DFT-PBEsol predicts that SbNO (I2_12_12_1, no. 24) (uniaxial strain ∥ [001]: -4.5%, transverse dimensions constant) has a direction-averaged hole mass m_h (harmonic mean) of 2.398 m0, an elastic strain energy of 2.905 meV atom⁻¹ and an axial stress under uniaxial loading (tensile positive) of -1.031 GPa. BLYP+U gives YSb2O4Cl (P4/mmm) a direction-averaged hole mass m_h (harmonic mean) of 1.014 m0. DFT-PBEsol gives Na3NbSe2Te2 (Fmm2, no. 42) a direction-averaged hole mass m_h (harmonic mean) of 0.432 m0. r2SCAN+rVV10 gives O1-nickel dioxide (P-3m1, no. 164) (-1.6% uniaxial deformation along [1-100]) (remark: doubtful) a direction-averaged hole mass m_h (harmonic mean) of 3.204 m0. DFT (r2SCAN) predicts that Ca2ZnO3 (P-3m1, no. 164) has a direction-averaged hole mass m_h (harmonic mean) of 0.932 m0. MGGAC gives Pb4Hf3O10 (I4/mmm, no. 139) a direction-averaged hole mass m_h (harmonic mean) of 0.590 m0. DFT (r2SCAN) gives AlGaS3 (Pmm2, no. 25) a direction-averaged hole mass m_h (harmonic mean) of 1.063 m0. vdW-DF3-opt1 predicts that C5Cl2BrI2N (P2_1/c, no. 14) has a direction-averaged hole mass m_h (harmonic mean) of 1.712 m0. BEEF-vdW gives Pb2OPo (P4/nmm, no. 129) a direction-averaged hole mass m_h (harmonic mean) of 0.239 m0. DFT (r2SCAN) gives ZnCdSn4O6 (Pm, no. 6) (at a pressure of 5 GPa) a direction-averaged hole mass m_h (harmonic mean) of 0.972 m0. TASK gives Li3SbO4 (I4/mmm) a direction-averaged hole mass m_h (harmonic mean) of 1.320 m0. DFT (r2SCAN) gives Cd2HgZnTe4 (Cm, no. 8) (applied [001]–[010] shear of +4.5%) a direction-averaged hole mass m_h (harmonic mean) of 0.164 m0, an elastic strain energy of 3.821 meV atom⁻¹ and a τ of 0.810 GPa. MS-B86bl gives Ag2Li2TiS4 (Cm) a direction-averaged hole mass m_h (harmonic mean) of 2.723 m0. HSE06+D3 predicts that Al4Se4BrClI2 (P1) (remark: doubtful) has a direction-averaged hole mass m_h (harmonic mean) of 0.724 m0. MGGAC gives HgInTeI (P3m1, no. 156) (+0.8% (0001) biaxial strain) a direction-averaged hole mass m_h (harmonic mean) of 0.409 m0. LDA (VWN) predicts that 3R-molybdenum diselenide (+2% uniaxial deformation along [0001]) has a direction-averaged hole mass m_h (harmonic mean) of 1.101 m0. As measured, MoSe2 (P63/mmc) has a hole mass of 0.6 m_e (monolayer, 80 K, micro-ARPES).